According to r2SCAN+D3(BJ)+SOC, C₁₆H₁₆N₂Se₄ (space group P1̄, triclinic) (keeping the C₁₆H₁₆N₂S₄ lattice) (remark: doubtful) has an electron band mass of 1.65 m0.
At the DFT-PBEsol level, aluminum hydride (space group R3̄c, rhombohedral) (under 5 GPa pressure) shows a relative change in volume ΔV/V0 of -9.862 %.
At the DFT-HSE06 level, Co₃Pd₄Ni (space group Pmm2, orthorhombic) (under uniaxial strain of +1% in the [010] direction) shows a calculated energy band gap of 0.00 eV.
At the DFT-HSE06 level, Pb₄Cu₄TeSSe₄ (space group P1̄, triclinic) (+1.2% equibiaxial strain in (100)) shows a calculated minimum direct band gap of 0.805 eV.
At the optPBE-vdW level, niobium disulfide (space group Pa3̄, cubic) shows a DOS within ~0.4 eV of EF of 1.030 states/eV per atom, a Voigt–Reuss–Hill shear modulus of 33.96 GPa, a Young's modulus E in the Hill approximation of 92.85 GPa, a total energy with respect to the R3m structure of 395.9 meV per atom, a polycrystalline Poisson's ratio ν (Hill average) of 0.367 and a vL (polycrystal) of 5.966 km/s.
According to DFT-PBEsol, CdMnTe₂ (space group Cm, monoclinic) has a V/N of 31.7 Å³ per atom.
According to SevenNet-l3i5 (machine-learned potential), barium cuprate (space group P4/nmm, tetragonal) has a heat of formation of -1.54 eV atom⁻¹.
At the DFT-PBEsol level, GeSeS (space group P4/mbm, tetragonal) shows a V/N of 20.0 Å³ per atom.
According to DFT-HSE06, NbCu₂CoAl₂ (space group Pmma, orthorhombic) has a V/N of 13.1 Å³ per atom.
At the SOGGA11 level, FeAlSn (space group I4mm, tetragonal) (+2.25% equibiaxial strain in (001)) shows a V/N of 16.7 Å³ per atom.
According to MACE-MPA-0 (machine-learned potential), Co₃NiCu₂ (space group Amm2, orthorhombic) (remark: without LO-TO splitting) has a highest Γ-point phonon frequency of 245 cm^-1.
According to r2SCANh, Y₆MoO₁₂ (space group R3̄, rhombohedral) has a calculated minimum direct band gap of 3.645 eV.
According to DFT-PBEsol, AuScTe₂ (space group I4̄2d, tetragonal) (keeping the AgScTe₂ lattice) has a calculated minimum direct band gap of 1.255 eV.
According to r2SCAN+D3(BJ), Hf₄O₄TeS₃ (space group I4mm, tetragonal) has a density of 8.415 g cm⁻³, a mean nearest-neighbour distance of 2.351 Å, a lattice constant a of 4.883 Å, a cell parameter along the c axis of 16.58 Å and an average distance from the Hf site to its 4 nearest neighbors of 2.130 Å.
According to r2SCAN+rVV10, AuTlCl₄ (space group C2/m, monoclinic) has an electron band mass of 0.94 m0.
At the DFT-PBEsol level, stannite Cu2HgGeS4 (space group I-42m) (-1% uniaxial strain along [100]) shows a V/N of 19.4 Å³ per atom. In the lab, unstrained Cu2HgGeS4 (I-42m) shows a volume of 19.84 Å³/atom (diffraction).